Formula, Space group, System, Theory, Average volume per atom [Å3/atom], experimental value
Ba2SrZr3O9, "P4/mmm, no. 123", -, r²SCAN, 14.7, -
CsKY2Cd2N4, "I-42m, no. 121", +0.8% biaxial strain in the (001) plane, PET-MAD-S 1.6 (machine-learned potential), 24.2, -
platinum monogermanide, "P63mc, no. 186", -, PBE, 21.6, PtGe (Pnma): volume 16.08 Å³/atom (diffraction)
HfAgSn, "P-62m, no. 189", -, r²SCAN, 20.6, -
Li3AgCl3Br, "I4mm, no. 107", +2% uniaxial strain along [110], PBE, 20.4, -
Y2In3AlN6, "Pmm2, no. 25", at 4 GPa, PET-MAD-S 1.6 (machine-learned potential), 12.4, -
Fe6Co6PtNi, "P4mm, no. 99", at 4 GPa, EAM (force field), 11.2, -
HfZrSi2O8, "I-4m2, no. 119", -3% biaxial strain in the (001) plane, MACE-MPA-0 (machine-learned potential), 10.7, -
Ge5Si, "P3m1, no. 156", +1% biaxial strain in the (0001) plane, GFN1-xTB (tight binding), 24.3, -
indium phosphate, "Pnma, no. 62", -, r²SCAN, 12.4, InPO4 (Cmcm): volume 11.75 Å³/atom (diffraction)
AlB2-type YB2, P6/mmm, -2% biaxial strain in the (0001) plane, r²SCAN, 11.8, unstrained YB2 (P6/mmm): volume 12.12 Å³/atom (diffraction)
LaScSi2O7, "C2, no. 5", at 12 GPa, SevenNet-0 (machine-learned potential), 11.9, -
B2 nickel monoaluminide, -, -3% biaxial strain in the (110) plane, PBEsol, 11.3, unstrained NiAl (Pm-3m): volume 11.96 Å³/atom (diffraction)
TbGdFe8B2, "P6/mmm, no. 191", -, PBE+U, 13.1, -
CdHfMoO6, P312, -, LAK, 13.1, -
SnGeS2, Pmc21, -, rVV10, 24.0, -
Mo2SSe2Te, P3m1, +1.6% biaxial strain in the (0001) plane, LDA, 20.3, -
MoNbSe4, Cmmm, -, SevenNet-l3i5 (machine-learned potential), 23.0, -
pyrochlore Lu2Zr2O7, Fd-3m, -, PBEsol, 12.6, -
1T-vanadium ditelluride, "P-3m1, no. 164", -, PBE+D3(BJ), 23.4, VTe2 (C2/m): volume 24.47 Å³/atom (diffraction)
Ba2TiSnO6, "Fm-3m, no. 225", -, PET-OMAD-S (machine-learned potential), 13.3, -
L12 MnPt3, "Pm-3m, no. 221", at 3 GPa, r²SCAN, 14.8, MnPt3 (Pm-3m) at ambient pressure: volume 14.83 Å³/atom (diffraction)
ordered Si2.5Ge0.5N4, "Pm, no. 6", +0.75% biaxial strain in the (001) plane, GFN1-xTB (tight binding), 11.7, -
tetragonal indium monotelluride, -, at 6 GPa, PBE, 27.7, InTe (Fm-3m) at ambient pressure: volume 29.22 Å³/atom (diffraction)
Zr2Ta3C5, "R-3m, no. 166", -3.6% biaxial strain in the (0001) plane, PBEsol, 11.1, -
ordered Ta0.25Nb0.75O2, "Cmmm, no. 65", -, PBE, 12.0, -
CSi2, I-4m2, -, MACE-MPA-0 (machine-learned potential), 13.0, -
MnS, P63/mmc, at 7.5 GPa, LDA, 12.0, MnS (F-43m) at ambient pressure: volume 21.95 Å³/atom (diffraction)
Cd2SnGeO6, R3, -, PBE, 11.8, -
CuPt-ordered In0.5Ga0.5As, "R3m, no. 160", +1.5% uniaxial strain along [0001], SCAN, 25.7, -
Gd4Ir9Ge5, "R-3m, no. 166", -, PBE+U, 17.8, -
Sr2InVO6, "Fm-3m, no. 225", -, r²SCAN, 12.7, -